Formula, Space group, Functional, G [GPa], Elastic modulus (E) [GPa], experiment
cubic gallium antimonide, -, r2SCAN+rVV10, 35, 87, "shear modulus = 34.2 GPa (isotropic average of measured elastic constants), Young's modulus = 76 GPa (sphalerite)"
NiAs-type aluminum phosphide, No. 194, r2SCAN, 57, 146, -
Hf2ON2, No. 1, r2SCAN, 108, 280, -
PtLa3Si3, No. 44, r2SCAN+rVV10, 34, 90, -
PdTe4, Pmna, r2SCAN+rVV10, 11, 31, -
Cu15Te8, No. 156, PBEsol, 28, 73, -
Pr2Ni2Au, Cmmm, r2SCAN, 25, 69, -
β-lithium arsenate, -, r2SCAN, 41, 103, -
SnGaSr, No. 194, r2SCAN+rVV10, 32, 78, -
Ga2AuZr, No. 123, PBEsol, 56, 147, -
FeZnLa2O6, No. 12, r2SCAN, 59, 158, -
NdAgGa3, I4mm, r2SCAN+rVV10, 35, 92, -